First-principles data

At the r²SCAN+rVV10 level, BaSb [P$\bar{6}$m2, #187] (remark: without LO-TO splitting) shows a highest zone-center phonon of 123 cm⁻¹.
At the r²SCAN+U level, chromium trifluoride [R$\bar{3}$c, #167] (remark: without LO-TO splitting) shows a highest zone-center phonon of 643 cm⁻¹.
According to DFT-r2SCAN, Ni$_4$SiY [Cmmm, #65] (remark: without LO-TO splitting) has a highest zone-center phonon of 388 cm⁻¹.
At the DFT-r2SCAN level, KNbNd$_2$O$_6$ [C2/m, #12] (remark: without LO-TO splitting) shows a highest zone-center phonon of 798 cm⁻¹.
At the r²SCAN+rVV10 level, Bi$_2$Ca$_2$SeSr$_2$ [I4/mmm, #139] (remark: without LO-TO splitting) shows a highest zone-center phonon of 352 cm⁻¹.
According to r²SCAN+U, Ni$_2$O$_6$SrTe [R3, #146] (remark: without LO-TO splitting) has a highest zone-center phonon of 698 cm⁻¹.
At the DFT-r2SCAN level, AgFO$_2$ [C222$_1$, #20] (remark: without LO-TO splitting) shows a highest zone-center phonon of 1414 cm⁻¹.
At the r²SCAN+rVV10 level, AsOSe$_2$Y [P4/nmm, #129] (remark: has imaginary modes; without LO-TO splitting) shows a highest zone-center phonon of 546 cm⁻¹.
At the r²SCAN+U level, CrInMo$_2$O$_8$ [P$\bar{3}$m1, #164] (remark: has imaginary modes; without LO-TO splitting) shows a highest zone-center phonon of 982 cm⁻¹.
According to DFT-r2SCAN, sodium aluminum carbonate hydroxide [Imma, #74] (remark: without LO-TO splitting) has a highest zone-center phonon of 3432 cm⁻¹. Experiment gives it a highest zone-centre phonon of 3280 cm⁻¹ (powder, infrared absorption).
According to DFT-r2SCAN, InIrLaO$_6$ [P$\bar{3}$1c, #163] (remark: without LO-TO splitting) has a highest zone-center phonon of 719 cm⁻¹.
At the DFT-r2SCAN level, AlCrO$_6$Pd [P4$_2$nm, #102] (remark: without LO-TO splitting) shows a highest zone-center phonon of 761 cm⁻¹.
At the DFT-r2SCAN level, sodium disilicate [P2$_1$/c, #14] (remark: without LO-TO splitting) shows a highest zone-center phonon of 1162 cm⁻¹.
At the r²SCAN+rVV10 level, ammonium aluminium borohydride [Fddd, #70] (remark: without LO-TO splitting) shows a highest zone-center phonon of 3324 cm⁻¹.
According to DFT-r2SCAN, ZrNiAl [P-62m] (remark: has imaginary modes; without LO-TO splitting) has a highest zone-center phonon of 332 cm⁻¹.
According to DFT-r2SCAN, Bi$_6$NbO$_{12}$ [R$\bar{3}$, #148] (remark: has imaginary modes; without LO-TO splitting) has a highest zone-center phonon of 743 cm⁻¹.